Computed values

Calculations on zinc-blende CuCl(110) surface (11.2 Å film) with PBEsol yield a surface energy of -0.11 J/m2.
Calculations on a freestanding sheet of ordered In0.75Ga0.25Se (Pm, #6) (2 layers) with HSEsol yield a calculated smallest direct gap of 1.796 eV.
With RPBE, we obtain for a neutral Sb antisite on the Ga site (site 3 of 6) in Ga6AlAs6Sb (P1, #1) (28-atom cell, from the pure elements) (remark: doubtful: it includes the strain energy of another functional's geometry) a defect formation energy of 2.92 eV.
Calculations on a freestanding sheet of graphite (C) (P63/mmc, #194) (3 layers) with optB88-vdW yield a work function of 4.51 eV. As measured, C (graphene, P63/mmc) has a work function of 4.6 eV (monolayer).
Calculations on In3Ga3AsPSb4 (Cm, #8) with MACE-MPA-0+D3(BJ) (machine-learned potential) yield a bulk modulus of 52 GPa.
Calculations on a neutral B interstitial in Ti2HfCN2 (P3m1) (24-atom cell) with PBE yield a density of states within about 0.4 eV of the Fermi level of 0.349 states/eV per atom.
Calculations on TiCrAlC (P-3m1) with MACE-MPA-0 (machine-learned potential) yield a bulk modulus of 184 GPa.
Calculations on modified-fluorite RuO2(110) surface (6.8 Å film) with PBE yield a density of states within about 0.2 eV of the Fermi level of 0.599 states/eV per atom.